Simulation summary

GW (G0W0@r2SCAN) run on AgCu₂PS₄ (I-42m) finished: theoretical electronic band gap = 2.45 eV
G0W0@HSE06 run on Ti₃O₅(OH)₂ (C2/m), on the r2SCAN+rVV10 structure finished: theoretical electronic band gap = 5.50 eV; vs expt.: Ti3O5(OH)2 (layered trititanate, C2/m): band gap = 3.65 eV (nanostructure, UV-vis diffuse reflectance)
GW (G0W0@r2SCAN) run on ordered Mg₀.₅Zn₀.₅O (R-3m) finished: theoretical electronic band gap = 5.44 eV; vs expt.: Mg0.5Zn0.5O (alloy, P63mc): band gap = 4.5 eV (film)
GW (G0W0@r2SCAN) run on VBO₄ (I-4) finished: theoretical electronic band gap = 5.09 eV